Calculated properties

formula; space group; system; experimental value; method; result
BaPd2As2; P2/m, #10; -; -; PBEsol; "length of lattice vector a 4.342 Å; lattice parameter b 4.342 Å; cell parameter along the c axis 5.606 Å"
NbWS3Se; P3m1, #156; phosphorus at the sulfur position (PS) (site 2 of 3), 1 in 12; -; PBE+D3(BJ); "length of lattice vector a 3.272 Å; cell parameter along the c axis 12.01 Å; mean dopant-site bond length (CN = 3) 2.413 Å; atomic volume change ΔΩ/Ω_0 -0.292 %"
NbWSe2Te2; P-6m2, #187; indium at the tungsten position (InW), 1 in 4; -; PBE+D3(BJ); "length of lattice vector a 3.475 Å; cell parameter along the c axis 13.10 Å; mean dopant-site bond length (CN = 6) 2.922 Å; atomic volume change ΔΩ/Ω_0 2.174 %"
Ni; Fm-3m; Mn substituting for Ni, 1 in 27; -; PBE; "length of lattice vector a 3.526 Å; mean dopant-site bond length (CN = 12) 2.495 Å; atomic volume change ΔΩ/Ω_0 0.660 %"
WMoS2Se2; P-6m2; -; -; PBE+D3(BJ); "length of lattice vector a 3.214 Å; cell parameter along the c axis 12.41 Å"
Ga2AlSb3; P3m1, #156; magnesium at the aluminum position (MgAl) (site 1 of 2), 1 in 6; -; PBE; "length of lattice vector a 4.386 Å; cell parameter along the c axis 21.78 Å; mean dopant-site bond length (CN = 4) 2.787 Å; atomic volume change ΔΩ/Ω_0 0.663 %"
Hf2Zr2C3N; R-3m; -; -; PBEsol; "length of lattice vector a 3.265 Å; cell parameter along the c axis 31.95 Å"
InPS4; I-4, #82; -; a = 5.6 Å (tetragonal); PBE; "length of lattice vector a 5.849 Å; cell parameter along the c axis 9.144 Å"
LaIn3; Pm-3m, #221; -; a = 4.739 Å; PBE; length of lattice vector a 4.796 Å
natrotantite (Na2Ta4O11); -; -; a = 6.209, c = 36.619 Å (diffraction); r2SCAN; "length of lattice vector a 6.222 Å; cell parameter along the c axis 36.73 Å"
rock-salt CaSe; Fm-3m; -; a = 5.91 Å (rocksalt), density = 3.82 g/cm³; PBEsol; "length of lattice vector a 5.862 Å; calculated density 3.925 g cm⁻³; average nearest-neighbor distance ⟨d_NN⟩ 2.931 Å; mean separation ⟨d⟩ between selenium and its 6 closest neighbors 2.931 Å"
ordered Ta0.5Nb0.5N; P-6m2, #187; -; -; PBEsol; "length of lattice vector a 2.952 Å; cell parameter along the c axis 5.536 Å"
LiI; Fm-3m; -; a = 6 Å (rock salt, X-ray diffraction), density = 4.08 g/cm³ (theoretical density); PBE; "length of lattice vector a 6.018 Å; calculated density 4.080 g cm⁻³; average nearest-neighbor distance ⟨d_NN⟩ 3.009 Å; mean separation ⟨d⟩ between iodine and its 6 closest neighbors 3.009 Å"
Ta2W2Se7Te; P3m1, #156; -; -; PBE+D3(BJ); "length of lattice vector a 3.379 Å; cell parameter along the c axis 25.60 Å"
W3S4Se2; Cm; -; -; PBE+D3(BJ); "length of lattice vector a 5.536 Å; lattice parameter b 9.588 Å; cell parameter along the c axis 6.434 Å; calculated density 8.499 g cm⁻³; average nearest-neighbor distance ⟨d_NN⟩ 2.434 Å; angle between the a and c axes of the conventional cell 106.6 deg"
ScCoTe; F-43m, #216; -; -; PBE; "length of lattice vector a 6.059 Å; calculated density 6.912 g cm⁻³; average nearest-neighbor distance ⟨d_NN⟩ 2.624 Å; mean separation ⟨d⟩ between scandium and its 4 closest neighbors 2.624 Å"
2H-WSe2; P6_3/mmc, #194; under +0.5% of biaxial strain in the (0001) plane; unstrained WSe2 (P63/mmc): a = 3.286 Å (synchrotron powder XRD); rev-vdW-DF2; "length of lattice vector a 3.297 Å; cell parameter along the c axis 13.11 Å"
HfNbAl6; C2/m, #12; tin at the aluminum position (SnAl) (next to 8 Al, 3 Hf and 1 Nb), 1 in 18; -; PBE; "length of lattice vector a 9.641 Å; lattice parameter b 3.915 Å; cell parameter along the c axis 7.844 Å; mean dopant-site bond length (CN = 12) 2.957 Å; atomic volume change ΔΩ/Ω_0 1.539 %"
RhCo2; P-3m1, #164; -; -; PBEsol; "length of lattice vector a 2.569 Å; cell parameter along the c axis 12.22 Å; calculated density 10.50 g cm⁻³; average nearest-neighbor distance ⟨d_NN⟩ 2.464 Å; minimum interatomic distance 2.417 Å"
β-Zn2V2O7; -; -; -; PBEsol; "length of lattice vector a 6.427 Å; lattice parameter b 8.508 Å; cell parameter along the c axis 4.989 Å; calculated density 4.325 g cm⁻³; average nearest-neighbor distance ⟨d_NN⟩ 1.770 Å; angle between the a and c axes of the conventional cell 104.1 deg"
Sc3MgC; Pm-3m, #221; -; -; PBEsol; "length of lattice vector a 4.573 Å; calculated density 2.972 g cm⁻³; average nearest-neighbor distance ⟨d_NN⟩ 2.476 Å; mean separation ⟨d⟩ between magnesium and its 12 closest neighbors 3.234 Å"
BaIn4; -; (100) thin film, about 7 Å thick; -; PBEsol; "length of lattice vector a 4.945 Å; lattice parameter b 12.01 Å; average nearest-neighbor distance ⟨d_NN⟩ 3.112 Å; z_max − z_min of the atomic positions 5.378 Å"
HfZrS3Se; P3m1; Sb substituting for Se (next to 3 Hf), 1 in 6; -; PBE+D3(BJ); "length of lattice vector a 3.631 Å; cell parameter along the c axis 23.52 Å; mean dopant-site bond length (CN = 3) 2.934 Å; atomic volume change ΔΩ/Ω_0 0.380 %"
In3GaSb4; Cm; -; -; PBE; "length of lattice vector a 15.32 Å; lattice parameter b 4.629 Å; cell parameter along the c axis 7.990 Å; angle between the a and c axes of the conventional cell 100.1 deg"